First-principles data

We ran r2SCAN+rVV10 on tetragonal NbOCl3 (space group P42/mnm, no. 136) (at 1.5 gigapascals) and found that its calculated band gap is 2.68 eV.
We ran GGA-PBE on CaH2 (space group P42/mnm) (at 16 GPa) and found that its volume is 11.4 Å³/atom. In the lab, CaH2 (Pnma) at ambient pressure shows a volume of 12.23 Å³/atom (293 K, diffraction).
When cubic Li5BiO (space group F-43m, no. 216) is calculated with GGA-PBEsol (remark: without LO-TO splitting), the top optical phonon is 802 cm-1.
When monoclinic InGaAl2N4 (space group Pm, no. 6) (+1.5% strain along [100], no Poisson relaxation) is calculated with GGA-PBEsol, the static permittivity is 10.3.
When orthorhombic La2Co3 (space group Cmce, no. 64) (+2.4% strain along [001], no Poisson relaxation) is calculated with PET-OMat-S (machine-learned potential), the energy relative to the unstrained cell is 2.699 meV/atom and the uniaxial stress, positive in tension is 1.881 GPa.
When rhombohedral Tl3SbS3 (space group R3m, no. 160) is calculated with GGA-PBEsol, the lowest optical phonon at the zone centre (negative if imaginary) is 32.76 cm⁻¹.
We ran r²SCAN on rhombohedral ScInN2 (space group R-3m, no. 166) and found that its mean electron mass is 0.73 m_e.
When perovskite Ti3AlN (ε_biax = +1.5% in the (001) plane) is calculated with GGA-PBEsol, the density is 4.416 g/cm³, the mean distance to the nearest neighbour is 2.214 Å, the shortest distance from N to its first shell of neighbours is 2.013 Å, the longest distance from N to its first shell of neighbours is 2.076 Å and the strain normal to the (001) plane is -1.622 %.
We ran PBE+D3(BJ) on rhombohedral SnSb2O6 (space group R3, no. 146) and found that its lowest optical phonon at the zone centre (negative if imaginary) is 99.44 cm⁻¹.
We ran SCAN on trigonal HfMoN2 (space group P-3m1, no. 164) (P-3m1-ordered, unlike-pair fraction 25%) (remark: doubtful: it includes the strain energy of another functional's geometry) and found that its energy relative to the P3m1 order is -13.80 meV/atom.
When monoclinic Zr2WMoN4 (space group Cm, no. 8) is calculated with GGA-PBEsol, the volume is 10.9 Å³/atom.
We ran PET-MAD-S 1.6 (machine-learned potential) on hexagonal ScZn2Se3F (space group P-6m2, no. 187) and found that its bulk modulus is 90 GPa.
We ran GGA-PBE on orthorhombic LiAsCr4O8 (space group Imm2, no. 44) (remark: doubtful) and found that its hole mass (harmonic mean over directions) is 1.812 m_e.
When cubic AlF3 (space group Pm-3m, no. 221) (ε_biax = -1% in the (001) plane) is calculated with WC, the energy relative to the unstrained cell is 2.684 meV/atom and the mean in-plane stress, positive in tension is -3.582 GPa.
When GeSi5 (space group P3m1) is calculated with PBE+rVV10L, the energy of formation is 0.01 eV/atom.
We ran GFN1-xTB (tight binding) on orthorhombic Ru7Co (space group Amm2, no. 38) (under uniaxial strain of -0.5% in the [001] direction) and found that its energy relative to the unstrained cell is 0.327 meV/atom and its uniaxial stress, positive in tension is -1.645 GPa.
When WN (space group P63mc) is calculated with rSCAN (remark: doubtful: it includes the strain energy of another functional's geometry), the energy of formation is -0.16 eV/atom. In experiments on WN (phase not stated), the formation enthalpy is -24 kJ/mol.
When tetragonal Cd7Si (space group P4/mmm, no. 123) is calculated with GGA-PBE (remark: without LO-TO splitting), the top optical phonon is 127 cm-1.
We ran GGA-PBEsol on Lu4ScGaAl2O12 (space group R3) and found that its calculated smallest direct gap is 3.700 eV.
We ran GGA-PBE on orthorhombic Pt3Cd3In2 (space group Pmm2, no. 25) (under uniaxial strain of -0.5% in the [010] direction) and found that its longest distance from Cd to its first shell of neighbours is 3.214 Å and its mean transverse strain is 0.198 %.
We ran GGA-PBE on cubic ZnTaO3 (space group Pm-3m, no. 221) and found that its density is 7.680 g/cm³, its mean distance to the nearest neighbour is 2.162 Å, its lattice constant a is 3.992 Å and its mean distance from the Zn site to its 12 nearest neighbours is 2.823 Å.
When TaCoAl2 (space group I4/mmm) is calculated with GGA-PBEsol (remark: not the ground state), the net moment is 0.12 μB/atom.
When orthorhombic Al4P3N (space group Amm2, no. 38) is calculated with DFT-LDA, the energy of formation is -0.70 eV/atom.
We ran MACE-MPA-0 (machine-learned potential) on tetragonal GaAl2P3 (space group I-4m2, no. 119) (ε_biax = -2% in the (100) plane) and found that its energy relative to the unstrained cell is 9.126 meV/atom and its mean in-plane stress, positive in tension is -3.537 GPa.
We ran GGA-PBE on ZrTiO4 (space group P-4m2) and found that its lattice constant a is 3.510 Å, its lattice constant c is 5.264 Å, its density is 5.200 g/cm³ and its mean distance to the nearest neighbour is 1.987 Å. Experimentally, ZrTiO4 (orthorhombic, Pbcn) has a density of 5.15 g/cm³ (theoretical density from unit cell).
When tetragonal TaCo2Al (space group P4/mmm, no. 123) is calculated with r²SCAN, the energy of formation is -0.30 eV/atom.
We ran r²SCAN on hexagonal Cd2Bi (space group P6/mmm, no. 191) and found that its lowest optical phonon at the zone centre (negative if imaginary) is -37.74 cm⁻¹.
We ran r²SCAN on rhombohedral Al4P3Sb (space group R3m, no. 160) (under uniaxial strain of +2% in the [0001] direction) and found that its calculated smallest direct gap is 0.998 eV.
We ran r²SCAN on monoclinic Ag2CO3 (space group C2/m, no. 12) (at 2.5 gigapascals) and found that its lattice constant a is 9.160 Å, its lattice constant b is 5.197 Å, its lattice constant c is 6.600 Å, its density is 6.279 g/cm³, its mean distance to the nearest neighbour is 1.690 Å and its shortest distance from O to its first shell of neighbours is 1.292 Å. As measured, Ag2CO3 (P21/m) at ambient pressure has a density of 6.08 g/cm³ (298 K).
When trigonal Y2SbTe2S (space group P-3m1, no. 164) is calculated with MACE-MPA-0 (machine-learned potential), the lowest optical phonon at the zone centre (negative if imaginary) is -26.51 cm⁻¹.
When Al3GaO6 (space group Cm) (-4.5% biaxial strain in the (010) plane, other dimensions held) is calculated with DFT-LDA (remark: doubtful), the hole mass (harmonic mean over directions) is 3.162 m_e.
When CsCl-type VRu (ε_biax = -2% in the (001) plane) is calculated with DFT-LDA, the density is 9.910 g/cm³, the mean distance to the nearest neighbour is 2.550 Å, the shortest distance from Ru to its first shell of neighbours is 2.550 Å, the longest distance from Ru to its first shell of neighbours is 2.550 Å and the strain normal to the (001) plane is 3.212 %.